Formula & Space group & System & observed & Method & Calculated band gap [eV] \\
\hline
Fe2Co5Ni5 & C2/m & +0.5% biaxial strain in the (010) plane & - & DFT (PBEsol) & 0.00 \\
trigonal Sn$_3$S$_2$Se$_2$Te$_2$ & P3m1 & P3m1-ordered, unlike-pair fraction 33% & - & HSE06+D3(BJ) & 0.00 \\
cubic UCo$_4$In & F$\bar{4}$3m & - & - & DFT (LDA) & 0.00 \\
Fe & Fm-3m & +1% uniaxial strain along [111] & unstrained Fe (Im-3m): band gap = 0 eV (a metal, no gap) & WC & 0.00 \\
RbZn4As3 & P4/mmm & - & band gap = 0.58 eV (polycrystal, Arrhenius fit of intrinsic resistivity above 595 K) & hybrid DFT (HSE06) & 0.66 \\
orthorhombic Lu$_3$NbO$_7$ & Cmcm & - & Lu3NbO7 (alloy, Fm-3m): band gap = 3.8 eV (absorption edge in optical transmission) & hybrid DFT (HSE06) & 4.24 \\
rhombohedral RbIF$_6$ & R$\bar{3}$m & - & - & revM11 & 10.49 \\
tetragonal Pd$_9$Ni$_2$Au & P4/mmm & at p = 12 GPa & - & AM05+SOC & 0.00 \\
orthorhombic HfZr$_2$NbS$_8$ & C222 & - & - & DFT (LDA) & 0.00 \\
monoclinic BeZnSiGeAs$_4$ & C2 & ordered, space group I$\bar{4}$ & - & DFT (PBEsol) & 0.58 \\
tetragonal MgMnSe$_2$ & P$\bar{4}$m2 & at p = 3 GPa & - & TPSSh & 1.84 \\
monoclinic Ba$_4$Ru$_2$SO$_7$ & C2/m & - & - & DFT (r2SCAN) & 0.00 \\